Compound, Space group, System, Method, Remark, Result, observed
β-ZrSi, -, -, vdW-DF2, -, volume 18.6 A^3/atom, volume 17.49 Å³/atom (diffraction)
HfTa3Rh4, Cm, -, optB88-vdW, doubtful: it includes the strain energy of another functional's geometry, enthalpy of formation -0.53 eV/atom, -
ordered In0.5Al0.5Sb, "P-4m2, tetragonal", "biaxial ε∥ = +2%, (001) plane", PBEsol+SOC, -, volume 32.4 A^3/atom, -
ordered Ga0.75Al0.25N, "P-43m, cubic", -, DFT-HSE06, -, calculated band gap 3.64 eV, "Ga0.75Al0.25N (alloy): optical gap 4.2 eV (film, nanostructure, 10 K, approximate absorption edge, waveguide layer in GaN quantum dot heterostructure, photoluminescence excitation)"
Sn3Si4C3, "R3m, rhombohedral", -, DFT-r2SCAN, "doubtful: the k-mesh, or the interpolation on it, may be too coarse; without LO-TO splitting", highest phonon wavenumber at q = 0 (without LO–TO splitting) 814 cm-1, -
Ti6PdPt, Pm-3, -, DFT-HSE06, -, lowest zone-center optical phonon frequency (negative if imaginary) 126.8 cm-1, -
SrAlPd2Ga, "I-4m2, tetragonal", with the lattice vectors of SrMgPd2Ga, DFT-PBEsol, doubtful, c-axis Drude plasma frequency 3.830 eV; product of resistivity and electron mean free path along the c direction 25.68 10⁻¹⁶ Ω m², -
Ag2MgGeTe4, "I-4, tetragonal", -, DFT-HSE06, -, volume 32.1 A^3/atom, -
gray Se, -, "biaxial ε∥ = -1%, (10-10) plane", HSE06+D3(BJ), -, calculated minimum direct band gap 1.938 eV, unstrained Se (P3221): smallest direct gap 1.95 eV (at an unstated temperature)
Zn3S2Te, "I-4m2, tetragonal", "+3.6% (001) biaxial strain, out-of-plane dimension fixed", r²SCANh, -, calculated band gap 2.03 eV, -
BaWS4, "I4_1/amd, tetragonal", -, vdW-DF3-opt1, -, lowest zone-center optical phonon frequency (negative if imaginary) -47.03 cm-1, -
V3Hg, "Pm-3n, cubic", -, DFT-r2SCAN, doubtful; without LO-TO splitting, highest phonon wavenumber at q = 0 (without LO–TO splitting) 260 cm-1, -